{"formula": "Cr3MoSi4", "sg": "R3, No. 146", "xc": "r²SCAN", "theoretical VBM–CBM gap [eV]": 0.00}
{"formula": "K2SbNbO6", "sg": "P4/mmm", "case": "at 10 GPa", "xc": "PBEsol", "cell parameter a [Å]": 3.920, "c [Å]": 7.807, "crystallographic density Dx [g/cm3]": 5.384, "average nearest-neighbour interatomic distance [Å]": 2.117, "smallest first-neighbour distance of oxygen [Å]": 1.949, "d_max from O to its first coordination shell [Å]": 1.960}
{"formula": "V", "sg": "Im-3m, No. 229", "case": "under an applied pressure of 1.5 GPa", "xc": "MEAM (force field)", "V/N [Å3/atom]": 13.8, "observed": "V (Im-3m) at ambient pressure: volume = 13.83 Å³/atom (diffraction)"}
{"formula": "BAl5N6", "sg": "P3m1", "xc": "PBEsol", "theoretical VBM–CBM gap [eV]": 2.89}
{"formula": "Nb3TaTi2N6", "sg": "Cm, No. 8", "case": "+1.2% (100) biaxial strain", "xc": "PBE", "remark": "doubtful: the average over energy may be far from the value at the Fermi level itself, and can even change the other way", "density of states within about 0.4 eV of the Fermi energy [states/eV per atom]": 0.461}
{"formula": "Cd3S2Se", "sg": "P3m1, No. 156", "xc": "PBEsol", "cell parameter a [Å]": 4.182, "c [Å]": 20.52, "crystallographic density Dx [g/cm3]": 5.132, "average nearest-neighbour interatomic distance [Å]": 2.548, "smallest first-neighbour distance of selenium [Å]": 2.606, "d_max from Se to its first coordination shell [Å]": 2.635}
{"formula": "SnZrSe4", "case": "freestanding sheet, +6% equibiaxial in-plane strain", "xc": "PBE", "vacuum work function [eV]": 6.15}
{"formula": "CuSbOS", "sg": "R3m", "xc": "PBEsol", "theoretical lowest direct band-gap energy E_dir [eV]": 1.369}
{"formula": "T-CuLa2O4", "sg": "I4/mmm, No. 139", "case": "+2% strain along [001], no Poisson relaxation", "xc": "PET-MAD-S 1.6 (machine-learned potential)", "E(ε) − E(0) [meV per atom]": 4.183, "σ (uniaxial, tension positive) [GPa]": 4.952}
{"formula": "ZnPb6Te7", "sg": "R-3m, No. 166", "xc": "GFN1-xTB (tight binding)", "second-order elastic constant C44 [GPa]": 39.90}
{"formula": "Ta2O5", "sg": "Cmmm", "case": "+0.8% biaxial strain in the (001) plane", "xc": "PBE", "theoretical lowest direct band-gap energy E_dir [eV]": 2.886, "observed": "unstrained Ta2O5 (Amm2): band gap = 4.0 eV (powder, diffuse reflectance)"}
{"formula": "Co4ZnMnO8", "sg": "F-43m, No. 216", "xc": "PBE+U", "largest atomic spin magnetic moment [Bohr magnetons]": 4.500}
{"formula": "Mo3TaN4", "sg": "R-3m, No. 166", "case": "under an applied pressure of 6 GPa", "xc": "r²SCAN", "density of states within about 0.2 eV of the Fermi energy [states/eV per atom]": 0.607}
{"formula": "MoWGeSi3", "sg": "Amm2, No. 38", "case": "-0.75% strain applied along the [010] axis", "xc": "LDA", "remark": "doubtful", "density of states within about 0.2 eV of the Fermi energy [states/eV per atom]": 0.119}
{"formula": "AlInPAs", "sg": "P3m1, No. 156", "xc": "GFN1-xTB (tight binding)", "V/N [Å3/atom]": 23.7}
{"formula": "SnTiCaPbO6", "sg": "F-43m, No. 216", "xc": "PBEsol", "crystallographic density Dx [g/cm3]": 6.772, "average nearest-neighbour interatomic distance [Å]": 2.120, "cell parameter a [Å]": 7.937, "mean bond length between the Ti site and its 6 nearest neighbours [Å]": 1.937}
{"formula": "Nb3Si", "sg": "Pm-3m, No. 221", "xc": "LDA", "density of states within about 0.2 eV of the Fermi energy [states/eV per atom]": 1.003, "⟨vF⟩ [10⁵ m/s]": 3.451}
{"formula": "Al2InN3", "sg": "Cc, No. 9", "case": "-0.75% (010) biaxial strain", "xc": "LDA", "theoretical lowest direct band-gap energy E_dir [eV]": 2.081}
{"formula": "VNbN2", "sg": "Pmm2, No. 25", "case": "+0.75% (001) biaxial strain", "xc": "r²SCAN", "density of states within about 0.2 eV of the Fermi energy [states/eV per atom]": 0.103, "E(ε) − E(0) [meV per atom]": 2.478, "average in-plane stress (tensile positive) [GPa]": 5.463}
{"formula": "AlIn5As4N2", "sg": "Pmm2, No. 25", "xc": "LAK", "remark": "doubtful: it includes the strain energy of another functional's geometry", "ΔEf [eV per atom]": -0.25}
{"formula": "Cs2AgBiBr6", "sg": "Fm-3m", "case": "-2.25% uniaxial strain along [111], other dimensions held", "xc": "PBEsol", "remark": "doubtful", "electron effective mass m* [m_e]": 0.28}
{"formula": "SnMoCl4", "sg": "P2/m", "xc": "rev-vdW-DF2", "crystallographic density Dx [g/cm3]": 4.166, "average nearest-neighbour interatomic distance [Å]": 2.515, "cell parameter a [Å]": 5.747, "b [Å]": 3.286, "c [Å]": 7.774, "interaxial angle β in the conventional cell [°]": 104.6}
{"formula": "GeBi3SbTe7", "sg": "P3m1", "xc": "optB88-vdW", "electron effective mass m* [m_e]": 0.11}
{"formula": "CdMgSe2", "sg": "P3m1, No. 156", "case": "+1.5% (11-20) biaxial strain", "xc": "PBE", "strain along the (11-20) plane normal [%]": -1.453}
{"formula": "Cs2LiFeF6", "sg": "P-3m1", "case": "on the lattice of Rb2LiFeF6", "xc": "r²SCAN", "net magnetization [μB/atom]": 0.50}
{"formula": "TiMnO3", "sg": "R3c, No. 161", "xc": "PBE", "remark": "not the ground state", "net magnetization [μB/atom]": 1.00}
{"formula": "FeB-type MnB", "xc": "PBEsol", "net magnetization [μB/atom]": 0.88, "observed": "saturation moment per atom = 0.96 μB (0 K)"}
{"formula": "InLi5P", "sg": "P4/mmm, No. 123", "xc": "PET-OMat-S (machine-learned potential)", "frequency of the lowest Γ-point optical mode (negative values denote imaginary frequencies) [1/cm]": 91.78}
{"formula": "CoLu2Si4O12", "sg": "C2/m, No. 12", "xc": "PBE+U", "largest atomic spin magnetic moment [Bohr magnetons]": 2.760}
{"formula": "NbTaN2", "sg": "Imm2, No. 44", "xc": "PBEsol", "bulk modulus B [GPa]": 351}
{"formula": "BiHfBaNaO6", "sg": "F-43m, No. 216", "case": "-1.5% strain applied along the [110] axis", "xc": "CHGNet 0.3.0 (machine-learned potential)", "E(ε) − E(0) [meV per atom]": -0.426, "σ (uniaxial, tension positive) [GPa]": -1.844}
{"formula": "MoO3", "case": "freestanding sheet, +0.5% equibiaxial in-plane strain", "xc": "TPSS", "theoretical lowest direct band-gap energy E_dir [eV]": 2.715}